DFT results

compound	space group	system	functional	atomic volume [Å³ per atom]	experiment
LaIrSiP	P4/nmm	-	DFT-r2SCAN	20.0	-
Pd₅Ni₄	Immm	-2% uniaxial strain along [100]	DFT-r2SCAN	13.2	-
Nb	Im3̄m	-2% uniaxial strain along [001]	rev-vdW-DF2	17.8	unstrained Nb (Im-3m): volume 18.56 Å³/atom (diffraction)
Pd₆Si	P4/mmm	at 4 GPa	GFN1-xTB (tight binding)	15.6	-
RbLi₂BrCl₂	Immm	-0.8% uniaxial strain along [010]	DFT-PBEsol	23.8	-
CaSbS₃	R3̄	-	rev-vdW-DF2	26.3	-
CoNiCu	P3m1	at 8 GPa	DFT (LDA)	10.0	-
Zr2V2B3	C2/m	-	PET-OMAD-S (machine-learned potential)	13.4	-
PtNiGe₂	Pm	+1.2% biaxial strain in the (100) plane	DFT-r2SCAN	15.1	-
NaLa₂TlSe₃S	C2/m	C2/m order with 42% unlike pairs	DFT-r2SCAN	30.2	-
antiferrodistortive SrTiO₃	-	-	MACE-MPA-0 (machine-learned potential)	12.2	volume 11.84 Å³/atom (diffraction)
TaNbMo₁₂	R3̄	-0.75% biaxial strain in the (0001) plane	DFT-r2SCAN	15.8	-
In₄Ga₂AlP₇	R3m	+0.5% uniaxial strain along [1-100]	DFT-PBEsol	23.2	-
antiperovskite Ca3SnO	Pm-3m	at 2 GPa	DFT-PBEsol	21.1	Ca3SnO (Pm-3m) at ambient pressure: volume 22.59 Å³/atom (diffraction)
Cu₃AgCd₂Si₂S₄Te₄	C2	-	DFT-r2SCAN	24.1	-
IrSi	P2₁/c	+2.4% biaxial strain in the (001) plane	PET-OMat-S (machine-learned potential)	14.4	unstrained IrSi (Pnma): volume 13.99 Å³/atom (diffraction)